Calculated properties

- VIr2 [Cmcm]: MS1 density of states N(E) averaged over approximately EF ± 0.2 eV 0.881 states/eV per atom
- Rb2AgCrI6 [P-3m1], spins alternating (0001) planes: DFT (r2SCAN) mean atomic volume 40.5 Å^3/atom
- LiO2Br [P42/ncm, #138], biaxially strained by -1.2% in the (001) plane: MACE-MPA-0+D3(BJ) (machine-learned potential) mean atomic volume 13.6 Å^3/atom
- NbSnS2Se2 [P-3m1, #164]: rev-vdW-DF2 mean atomic volume 22.2 Å^3/atom
- CdGeSe [P3m1, #156]: hybrid DFT (HSE06) calculated bandgap 0.00 eV
- Sc2InSbO6 [R3, #146]: DFT (PBEsol) (remark: without LO-TO splitting) highest phonon wavenumber at q = 0 (without LO–TO splitting) 646 cm-1
- Co2Ti3Al3 [P4/mmm]: PBEsol+DMFT largest persistent d-electron local moment in the paramagnet 0.316 Bohr magnetons, largest instantaneous d-shell magnetic moment 1.672 Bohr magnetons, quasiparticle mass enhancement 1.363
- PbSiO4 [F-43m], on the lattice of SnSiO4: hybrid DFT (HSE06) calculated bandgap 3.94 eV
- Ru2In3Pb [Pmna]: OFR2 (remark: doubtful: it includes the strain energy of another functional's geometry) total energy with respect to the Fmmm-ordered phase 1.594 meV atom⁻¹
- RhCo5Ni4 [P3m1, #156], biaxially strained by -0.75% in the (0001) plane: MS-PBEl magnetization M 1.22 Bohr magnetons per atom
- Al4GaSb5 [I-4, #82]: PET-MAD-S 1.6 (machine-learned potential) formation energy -0.25 eV atom⁻¹
- SnTeS4 [P-1, #2], biaxially strained by +1% in the (100) plane: rev-vdW-DF2 calculated smallest valence-to-conduction band gap at the same k-point 0.815 eV
- NiO2 [Fm-3m, #225]: HISS (remark: doubtful: a missing or small moment may come from starting with too little spin, or none) calculated bandgap 0.00 eV
- Cu2NiSn [P4/mmm, #123], uniaxial strain ∥ [110]: -4.5%: CHGNet 0.3.0 (machine-learned potential) mean atomic volume 13.7 Å^3/atom [experiment: unstrained Cu2NiSn (Fm-3m): volume = 13.26 Å³/atom (diffraction)]
- Ga2Al2N3Sb [Cm, #8]: PET-OMAD-S (machine-learned potential) (remark: without LO-TO splitting) highest phonon wavenumber at q = 0 (without LO–TO splitting) 850 cm-1
- W2VS3Se3 [Cm, #8], biaxially strained by -1.5% in the (100) plane: DFT-LDA density of states N(E) averaged over approximately EF ± 0.2 eV 0.390 states/eV per atom
- CsLaGe2O6 [P4/mmm]: SevenNet-0 (machine-learned potential) bulk modulus 143 GPa
- Ti2V2C3 [R3m], -2% biaxial strain in the (0001) plane: rev-vdW-DF2 density of states N(E) averaged over approximately EF ± 0.2 eV 0.473 states/eV per atom
- H3Se2 [P1], at 1 GPa: rev-vdW-DF2 mean atomic volume 15.4 Å^3/atom
- Re3S3Se2Te [P3m1]: rev-vdW-DF2 magnetization M 0.06 Bohr magnetons per atom
- Zn4SSe2Te [P-4m2]: DFT (PBEsol) (remark: doubtful) mean electronic dielectric constant ε∞ 7.669, mean long-wavelength refractive index 2.769
- InAl4BAs6 [P3m1, #156]: DFT (PBEsol) lowest zone-centre optic mode frequency (negative when imaginary) 35.68 cm-1
- MoAu5 [P2/m, #10]: DFT (PBEsol) formation energy 0.25 eV atom⁻¹
- C18H10Cl2N2O4 [P21/c, #14], pressure: 3 GPa: rVV10 mean atomic volume 9.0 Å^3/atom [experiment: C18H10Cl2N2O4 (P21/c) at ambient pressure: volume = 10.73 Å³/atom (305 K, diffraction)]
- C4H9PO4S [Pc, #7], uniaxial strain ∥ [001]: +3%: rVV10 calculated smallest valence-to-conduction band gap at the same k-point 3.799 eV
- Ga6P4SbAs [C222, #21]: PBEsol+D3(BJ) calculated smallest valence-to-conduction band gap at the same k-point 0.757 eV
- KV2Br6 [P-31m, #162], alternating spin-up and spin-down (0001) planes: DFT (PBEsol) magnetization M 0.00 Bohr magnetons per atom
- RbCuInF6 [P312, #149]: DFT (PBEsol) mean atomic volume 17.6 Å^3/atom
- TiAu4 [I4/m, #87], biaxially strained by +2% in the (001) plane: DFT (PBEsol) mean atomic volume 16.7 Å^3/atom
- Hg2SiTe4 [I-42m, #121]: hybrid DFT (HSE06) elastic stiffness c33 35.06 GPa, elastic stiffness c44 20.32 GPa, νH 0.268, longitudinal sound velocity vl (polycrystalline) 2.591 km/s, polycrystalline shear wave velocity 1.458 km/s, θD^el 148.2 K
- Sb2Ga2Se3Te3 [P2/m], +3.6% shear strain between [010] and [100]: HSE06+D3(BJ) calculated bandgap 0.00 eV
- NiPdSn8 [C222, #21]: DFT (r2SCAN) calculated density 7.888 g cm⁻³, mean nearest-neighbour distance 2.720 Å, cell length a 6.371 Å, cell parameter along the b axis 11.57 Å, cell parameter along the c axis 6.368 Å, mean bond length between the Pd site and its 8 nearest neighbours 2.808 Å